1. TiTaO4 (Cmmm): r²SCAN calculated band gap 0.00 eV
2. S1 Se1 Te2 Zr2 (P3m1, no. 156): PBE+D3(BJ) calculated band gap 0.00 eV
3. ordered CdSe$_{0.5}$Te$_{0.5}$ (P3m1, no. 156): HSE06@PBE calculated band gap 0.81 eV
4. InGaN2 (P3m1), +2% uniaxial strain along [11-20]: GGA-PBE (remark: doubtful: the gap is so narrow that the bands may be crossed or inverted) calculated band gap 0.06 eV; vs observed: In0.5Ga0.5N (alloy, wurtzite, P63mc): band gap = 1.75 eV (film, 295 K, optical absorption)
5. ZrTaTi2Si4 (Pmm2): r²SCAN calculated band gap 0.00 eV
6. α-quartz silica: LDA+U calculated band gap 5.70 eV; vs observed: band gap = 9.0 eV (quartz, approximate)
7. K2 Nb1 O6 Sb1 (Pm, no. 6), under +4.5% shear between [100] and [010]: WC calculated band gap 0.70 eV
8. ordered CdSe$_{0.2}$Te$_{0.8}$ (I$\bar{4}$, no. 82), uniaxial ε_[110] = +4.5%, ε$_{⊥}$ = 0: HSE06@PBE calculated band gap 1.19 eV; vs observed: unstrained CdSe0.2Te0.8 (alloy, F-43m): band gap = 1.43 eV (photoluminescence)
9. Ge1 S1 Se1 Sn1 (Pm, no. 6), under +1.5% shear between [010] and [100]: HSE06@PBE calculated band gap 0.96 eV
10. zinc tin nitride (P$\bar{6}$m2, no. 187), +2% uniaxial deformation along [1$\bar{1}$00]: PBEsol+D3(BJ) calculated band gap 0.00 eV
11. ordered Ge$_{1.5}$Si$_{1.5}$N$_{4}$ (C2, no. 5): PW91 calculated band gap 3.01 eV
12. Ge2 Li2 Mg1 Pb1 (R3m, no. 160): LDA calculated band gap 0.00 eV
13. WMoO6 (Amm2), +3% uniaxial strain along [010]: PBE0@PBE calculated band gap 3.90 eV
14. Ag11 Cu1 Sn4 (Fmm2, no. 42), under biaxial strain of +1.5% in the (010) plane: r²SCAN calculated band gap 0.00 eV
15. SnSi3O8 (C2/m): WC calculated band gap 3.39 eV
16. rhombohedral LaAlO3 (R-3c), +1% biaxial strain in the (11-20) plane: mBJ calculated band gap 4.39 eV; vs observed: unstrained LaAlO3 (perovskite, R-3c): band gap = 5.6 eV
17. Mg4 O8 Si1 Sn1 (P2/m, no. 10), 12 GPa: HSE06@PBE calculated band gap 5.60 eV
18. O6 Si2 Sn1 (C2, no. 5): PW91 calculated band gap 3.26 eV
19. ordered Sc$_{0.5}$In$_{0.5}$N (R$\bar{3}$m, no. 166), -3% uniaxial deformation along [0001]: HSE03 calculated band gap 3.00 eV
20. Nb2Cr2CN (P4mm), -3% uniaxial strain along [100]: GGA-PBE calculated band gap 0.00 eV
21. S1 Se1 Sn1 (P3m1, no. 156), P3m1 ordering, 20% unlike pairs: r²SCAN calculated band gap 0.90 eV; vs observed: S1 Se1 Sn1 (alloy, P-3m1): band gap = 1.59 eV (nanostructure, diffuse reflectance)
22. HfTiSi2 (Pmn21), -2.25% biaxial strain in the (001) plane: GGA-PBE calculated band gap 0.00 eV
23. gamma-nickel, AFM, alternating (111) planes: optB88-vdW calculated band gap 0.00 eV; vs observed: Ni (Fm-3m): band gap = 0 eV (a metal, no gap)
24. Ag1 Co1 Cu1 (I4mm, no. 107), 3 GPa: GGA-PBEsol calculated band gap 0.00 eV